Simulation summary

KNa4CuSb2 in R-3m
functional: DFT (PBEsol)
unit cell dimension a: 5.328 Å
cell length c: 27.09 Å
density ρ: 3.278 g/cc
mean nearest-neighbour (NN) spacing: 2.941 Å

Al₁₅VLa₄ in #166
functional: DFT (PBE)
unit cell dimension a: 6.207 Å
cell length c: 37.27 Å

WV₂RuO₁₀ in #31, +1% biaxial strain in the (001) plane
functional: r2SCAN meta-GGA
unit cell dimension a: 5.523 Å
b lattice parameter: 11.76 Å
cell length c: 6.704 Å
density ρ: 4.169 g/cc
mean nearest-neighbour (NN) spacing: 1.755 Å
shortest bond length from Ru to its first coordination sphere: 1.760 Å

C54 titanium disilicide in #70
functional: DFT (PBE)
unit cell dimension a: 4.802 Å
b lattice parameter: 8.262 Å
cell length c: 8.567 Å
density ρ: 4.066 g/cc
mean nearest-neighbour (NN) spacing: 2.542 Å
shortest bond length from Si to its first coordination sphere: 2.534 Å
expt.: a = 4.8, b = 8.268, c = 8.552 Å (diffraction, on the paper's own axes), density = 4.04 g/cm³ (C54)